DFT results

Crystal  Method  Cell volume per atom [Å³ per atom]  measured
zircon VDyO4  DFT (r2SCAN)  13.2  volume 13.34 Å³/atom (diffraction)